First-principles data

r²SCAN predicts that orthorhombic TiIrSi (space group Pnma, #62) has an atomic volume of 14 Å³/atom. r²SCAN gives tetragonal Mn2Co5SiB2 (space group P4/mbm, #127) an atomic volume of 10 Å³/atom. r²SCAN predicts that rhombohedral NbW2C2 (space group R-3m, #166) has an atomic volume of 12 Å³/atom. r2SCAN+U gives Li2VOF4 (space group Cmcm) an atomic volume of 11 Å³/atom. r²SCAN predicts that trigonal Bi2Sn2Te5 (space group P-3m1, #164) has an atomic volume of 35 Å³/atom. r²SCAN gives orthorhombic Sc2Co2Al (space group Immm, #71) an atomic volume of 16 Å³/atom. r²SCAN predicts that cubic Zr3NbO (space group Pm-3m, #221) has an atomic volume of 18 Å³/atom. r²SCAN predicts that monoclinic NaTe2IO8 (space group C2/c, #15) has an atomic volume of 14 Å³/atom. r²SCAN predicts that rhombohedral Ca3Cu2Al7 (space group R-3m, #166) has an atomic volume of 19 Å³/atom. r2SCAN+U predicts that Ca2GeV2O8 (space group C2/m) has an atomic volume of 12 Å³/atom. r²SCAN predicts that orthorhombic Hf5C4N (space group Immm, #71) has an atomic volume of 12 Å³/atom. r2SCAN+rVV10 gives orthorhombic Ba2YCu3O7 (space group Pmmm, #47) an atomic volume of 13 Å³/atom. When it is measured, the volume is 13.24 Å³/atom (diffraction). r²SCAN gives Sm2Mo2C3 (space group C2/m) an atomic volume of 16 Å³/atom. r²SCAN predicts that tetragonal YFe8Al4 (space group I4/mmm, #139) has an atomic volume of 14 Å³/atom. r²SCAN predicts that monoclinic Ga2Si2O7 (space group C2/c, #15) has an atomic volume of 11 Å³/atom. r²SCAN predicts that orthorhombic TiWB2 (space group Amm2, #38) has an atomic volume of 10 Å³/atom. r²SCAN predicts that rhombohedral Mg5Ta3N8 (space group R-3m, #166) has an atomic volume of 10 Å³/atom. HSE gives monoclinic Ca2ScNbO6 (space group P21/c, #14) an atomic volume of 12 Å³/atom. r²SCAN predicts that hexagonal ZrAuGa (space group P-6m2, #187) has an atomic volume of 19 Å³/atom. r2SCAN+D4 predicts that tetragonal Ta8Al (space group I4/mmm, #139) has an atomic volume of 18 Å³/atom. r2SCANh predicts that rhombohedral Zn2ScSbO6 (space group R3, #146) has an atomic volume of 11 Å³/atom. r2SCAN+rVV10 gives wurtzite-derived Mg2SbN3 (space group Cmc21) an atomic volume of 13 Å³/atom. r2SCAN+rVV10 predicts that ScInSe3 (space group Cmc21) has an atomic volume of 27 Å³/atom. r2SCAN+rVV10 gives Y7Pt2Se2 (space group Imm2) an atomic volume of 25 Å³/atom. HSEsol predicts that Au2Ga2Te3Se (space group C2) has an atomic volume of 28 Å³/atom. r2SCAN+U gives triclinic PdV2O6 (space group P-1, #2) an atomic volume of 14 Å³/atom. r²SCAN gives tetragonal BaPd2As2 (space group P4/mmm, #123) an atomic volume of 22 Å³/atom. r²SCAN predicts that orthorhombic AgInSeS (space group I212121, #24) has an atomic volume of 26 Å³/atom. HSE gives orthorhombic MgZn2S3 (space group Cmc21, #36) an atomic volume of 21 Å³/atom. r2SCAN+rVV10 gives rhombohedral K3Ag3As2 (space group R-3m, #166) an atomic volume of 27 Å³/atom. In the lab, K3Ag3As2 (R-3m) shows a volume of 27.64 Å³/atom (diffraction). GGA-PBEsol predicts that rhombohedral InGeTe3 (space group R-3, #148) has an atomic volume of 31 Å³/atom. r²SCAN predicts that alpha-Mg2GeO4 has an atomic volume of 11 Å³/atom. Measurements on Mg2GeO4 (Fd-3m) find a volume of 10.01 Å³/atom (diffraction).